tetragonal Y<sub>2</sub>Au<sub>5</sub>P<sub>2</sub> (P4/mmm, no. 123); TM; density of states within about 0.2 eV of the Fermi level: 0.450 states/eV per atom
rhombohedral Lu<sub>3</sub>O (R-3c, no. 167), constrained to the Y<sub>3</sub>O lattice; DFT (PBEsol); density of states within about 0.2 eV of the Fermi level: 1.002 states/eV per atom
tetragonal BaAl<sub>2</sub>SnO<sub>6</sub> (P4/mmm, no. 123), P = 4 GPa; DFT (PBEsol); density of states within about 0.2 eV of the Fermi level: 0.193 states/eV per atom
monoclinic Y<sub>2</sub>Fe<sub>2</sub>CGe<sub>2</sub> (C2/m, no. 12); r²SCAN+rVV10; density of states within about 0.2 eV of the Fermi level: 0.491 states/eV per atom
tetragonal LaAg<sub>4</sub>Al<sub>2</sub> (I4/mmm, no. 139), constrained to the LaPd<sub>4</sub>Al<sub>2</sub> lattice; DFT (PBEsol); density of states within about 0.2 eV of the Fermi level: 0.397 states/eV per atom
rhombohedral Hf<sub>5</sub>ZrS<sub>3</sub> (R3, no. 146); DFT (LDA); density of states within about 0.2 eV of the Fermi level: 0.304 states/eV per atom
NpBr4 (I41/amd); DFT (PBEsol) (remark: doubtful); density of states within about 0.2 eV of the Fermi level: 1.504 states/eV per atom; spin polarisation near the Fermi level: 100 %
rhombohedral In<sub>2</sub>CoNiSn<sub>2</sub> (R3m, no. 160); DFT (LDA); density of states within about 0.2 eV of the Fermi level: 0.593 states/eV per atom
cubic ScAg<sub>4</sub>Sn (F-43m, no. 216); revTPSS; density of states within about 0.2 eV of the Fermi level: 0.662 states/eV per atom
tetragonal Co<sub>3</sub>Pt<sub>5</sub> (P4/mmm, no. 123); DFT (PBEsol); density of states within about 0.2 eV of the Fermi level: 0.992 states/eV per atom; spin polarisation near the Fermi level: -52.85 %; largest spin moment on one atom: 1.942 μB; orbital moment of the most magnetic element: 0.061 μB
trigonal NiAg<sub>2</sub>Al<sub>3</sub> (P3m1, no. 156); optPBE-vdW; density of states within about 0.2 eV of the Fermi level: 0.404 states/eV per atom
monoclinic Zr<sub>2</sub>CoNiSi<sub>2</sub> (C2/m, no. 12), uniaxial [100] strain of +0.75%; HSE12s; density of states within about 0.2 eV of the Fermi level: 0.368 states/eV per atom; energy relative to the unstrained cell: 0.735 meV/atom; uniaxial stress, positive in tension: 2.184 GPa
V2Cu5Pd (P-4m2); DFT (PBEsol); density of states within about 0.2 eV of the Fermi level: 1.061 states/eV per atom
MgCuZn2Se4 (I-42m), +1% uniaxial strain along [100]; AM05 (remark: doubtful: the average over energy may be far from the value at the Fermi level itself, and can even change the other way); density of states within about 0.2 eV of the Fermi level: 0.647 states/eV per atom
NbMo3CN3 (P3m1), +1.6% biaxial strain in the (0001) plane; DFT (r2SCAN); density of states within about 0.2 eV of the Fermi level: 0.331 states/eV per atom; energy relative to the unstrained cell: 10.26 meV/atom; mean in-plane stress, positive in tension: 9.873 GPa
trigonal Pt<sub>2</sub>ZnPb<sub>2</sub> (P-3m1, no. 164), constrained to the Pt<sub>2</sub>ZnGa<sub>2</sub> lattice; DFT (PBEsol); density of states within about 0.2 eV of the Fermi level: 0.436 states/eV per atom; elastic constant C11: 332.3 GPa; elastic constant C12: 352.7 GPa; elastic constant C13: 289.2 GPa; elastic constant C33: 552.9 GPa; elastic constant C44: 60.94 GPa
monoclinic MnReB<sub>8</sub> (P2/m, no. 10), constrained to the MnFeB<sub>8</sub> lattice; DFT (PBEsol); density of states within about 0.2 eV of the Fermi level: 0.197 states/eV per atom; spin polarisation near the Fermi level: -26.94 %; shear modulus (Hill average): 270.7 GPa; Young's modulus (Hill average): 664.5 GPa; largest spin moment on one atom: 0.446 μB; Poisson's ratio (Hill average): 0.227
Sn4SiC3 (R3m); DFT (r2SCAN); density of states within about 0.2 eV of the Fermi level: 0.317 states/eV per atom
monoclinic Fe<sub>3</sub>Pt<sub>5</sub>CoNi (Pm, no. 6); TM; density of states within about 0.2 eV of the Fermi level: 0.702 states/eV per atom; spin polarisation near the Fermi level: -46.46 %; largest spin moment on one atom: 3.060 μB
orthorhombic Ru<sub>3</sub>Al<sub>2</sub>Si (Cmmm, no. 65), under biaxial strain of +4.5% in the (100) plane; r²SCAN+rVV10; density of states within about 0.2 eV of the Fermi level: 0.596 states/eV per atom
Zr2TiAg3 (P4/mmm); AM05; density of states within about 0.2 eV of the Fermi level: 1.048 states/eV per atom; spin polarisation near the Fermi level: -0.93 %; largest spin moment on one atom: 0.517 μB
Bi2RuAlO6 (R-3), +1.5% biaxial strain in the (0001) plane, other dimensions held; DFT (r2SCAN); density of states within about 0.2 eV of the Fermi level: 0.429 states/eV per atom; spin polarisation near the Fermi level: -99.97 %; largest spin moment on one atom: 0.761 μB; energy relative to the unstrained cell: 6.760 meV/atom; mean in-plane stress, positive in tension: 6.371 GPa
L12 FePd<sub>3</sub> (Pm-3m, no. 221), P = 7.5 GPa; DFT (LDA); density of states within about 0.2 eV of the Fermi level: 1.132 states/eV per atom; spin polarisation near the Fermi level: -55.02 %; largest spin moment on one atom: 3.086 μB; vs expt.: FePd3 (ordered AuCu3 type, Pm-3m) at ambient pressure: ordered moment 2.73 μB (for Fe)
tetragonal Nb<sub>2</sub>MnIr<sub>2</sub>NiAl<sub>2</sub> (P-4m2, no. 115); PBEsol+SOC; density of states within about 0.2 eV of the Fermi level: 0.578 states/eV per atom